Calculated properties

Q: What does r2SCAN give for shandite-type Ni3Sn2S2 [R-3m]?
A: The cell volume per atom is 16.3 Å3/atom.
When Ni3Sn2S2 (R-3m) is measured, the volume is 16.25 Å³/atom (diffraction).

Task: estimate the PBEsol result for LiPt [P-6m2, no. 187] (remark: without LO-TO splitting).
Answer: highest Γ-point phonon frequency 442 cm^-1

Task: estimate the PBEsol result for AlGaN2 [R-3m] (remark: doubtful).
Answer: direction-averaged hole mass mh (harmonic mean) 0.858 m_0

Task: estimate the PBEsol result for C3TaZr2 [P-3m1, no. 164].
Answer: basal-plane ρe-ph at 300 K 20.14 μΩ-cm, phonon-limited resistivity along the c axis at 300 K 17.38 μΩ-cm, λ 0.466 and electronic mean free path ℓ at 300 K 7.219 nm

Task: estimate the PBEsol result for ordered Ga0.5Al0.5P [P3m1, no. 156] ((0001) in-plane biaxial strain of -2%).
Answer: cell volume per atom 19.7 Å3/atom

Task: estimate the LDA result for zinc monoxide.
Answer: cell volume per atom 11.2 Å3/atom
In the lab, ZnO (P63mc) shows a volume of 11.90 Å³/atom (298 K, diffraction).

Task: estimate the GW (G0W0 from PBE) result for 2H-copper indium oxide [P63/mmc, no. 194] (at 8 GPa).
Answer: calculated minimum direct band gap 2.155 eV

Task: estimate the PET-OMAD-S (machine-learned potential) result for BeMgSe2 [P3m1, no. 156].
Answer: formation energy -0.91 eV atom⁻¹

Task: estimate the PBEsol result for Na2Te [Fm-3m].
Answer: unit cell dimension a 7.237 Å, theoretical density 3.042 g/cm³, mean nearest-neighbor separation 3.134 Å, shortest bond length from Te to its first coordination sphere 3.134 Å and distance from Te to its farthest first-shell neighbor 3.134 Å
Experiment gives Na2Te (Fm-3m) a = 7.31 Å (fluorite, X-ray diffraction) and a density of 2.9 g/cm³.

Q: What does LDA give for Al2InN3 [I-4m2, no. 119] ((001) in-plane biaxial strain of -4.5%) (remark: doubtful)?
A: The direction-averaged hole mass mh (harmonic mean) is 0.921 m_0.

Task: estimate the PBEsol result for silver bismuth sulphide [R-3m, no. 166].
Answer: theoretical density 7.449 g/cm³, mean nearest-neighbor separation 2.745 Å, unit cell dimension a 3.990 Å, unit cell dimension c 18.48 Å and mean Ag-site bond distance (CN = 6) 2.717 Å
In the lab, it shows a = 4.07, c = 19.06 Å (β, matildite). In the lab, AgBiS2 (matildite, P-3m1) shows a density of 6.9 g/cm³ (specific gravity of mineral).

Task: estimate the r2SCAN result for C4HfTa3 [Pm-3m, no. 221].
Answer: compression modulus 317 GPa